DFT results

With r²SCAN, we obtain for triclinic Pd12P11S13 (P1) a bulk modulus B of 54 GPa. Calculations on triclinic GdSnI8O23F (P1) with r2SCAN+rVV10 yield a bulk modulus B of 36 GPa. Calculations on monoclinic YMgZr3N5 (C2/m) with PBEsol yield a bulk modulus B of 212 GPa. With r²SCAN, we obtain for rhombohedral CuBe3AlO5 (R-3m) a bulk modulus B of 209 GPa. With PBEsol, we obtain for cubic Sm2O3 a bulk modulus B of 141 GPa. Measurements on Sm2O3 (Ia-3) find a bulk modulus of 116 GPa (powder, equation of state). With r2SCAN+U, we obtain for LiMg3Ti7PO16 (P1) a bulk modulus B of 147 GPa. Calculations on hexagonal AlTi2TaN4 (P63/mmc) with PBEsol yield a bulk modulus B of 300 GPa. With r2SCAN+rVV10, we obtain for orthorhombic Rb2AgVSe4 (Fddd) a bulk modulus B of 20 GPa. With r²SCAN, we obtain for L21 ScCu2In a bulk modulus B of 109 GPa. Calculations on rhombohedral TiRuO3 (R-3) with PBEsol yield a bulk modulus B of 247 GPa. With r2SCAN+rVV10, we obtain for rhombohedral Y3BiO6 (R-3) a bulk modulus B of 144 GPa. Calculations on orthorhombic Cs3Hf6Zr4C5O10 (Cmcm) with r²SCAN yield a bulk modulus B of 104 GPa.